GeOY (No. 11) was studied in r2SCAN, where its heat of formation equals -2.30 eV per atom.
Bi2Ca2O5 (No. 2) was studied in r²SCAN, of the electrons alone, at long wavelengths, where its refractive index equals 2.107 and its birefringence δ equals 0.125.
half-Heusler AuMnSn (elements: metals) was studied in r2SCAN, where its formation energy E_f of the most favorable swap defect between two different elements equals 1.61 eV.
Within r2SCAN, a neutral vacancy on the O sublattice in O6Ta2V (No. 136) (O-rich) is found to have an energy of formation of 6.68 eV.
Within HSE06, BaMgO7P2 (No. 14) is found to have a calculated electronic band gap of 7.29 eV.
Co3Ni4Zr2 (0 0 1) (No. 69) was studied in r2SCAN, where its work function equals 4.57 eV.
CoGeTb (No. 62) was studied in r2SCAN, where its modulus of rigidity equals 58 GPa and its E-modulus equals 138 GPa.
KCu2S3 (P21/c) was studied in r2SCAN, where its magnetization M equals 0.00 Bohr magnetons per atom.
Within the study of adsorption in HSE06+D4 (starting from r²SCAN's structures), the (110) surface of Ta4Nb3W (P4/mmm) is found to have a HSE06-D4 adsorption energy of CO of -3.54 eV.
LaOSbZn (No. 129) was studied in HSE06, where its heat of formation equals -1.88 eV per atom.
Within r²SCAN+rVV10, spinel Lu2MgS4 (1 0 0) is found to have a surface energy of 0.78 J m-2.
Within HSE06, alpha-AgGaO2 (No. 166) is found to have a calculated minimum direct band gap of 3.39 eV and a calculated Eg (with SOC) of 1.99 eV. In experiments on it, the band gap is 2.38 eV (α, delafossite). In experiments on AgGaO2 (Pna21), the band gap is 2.19 eV (powder).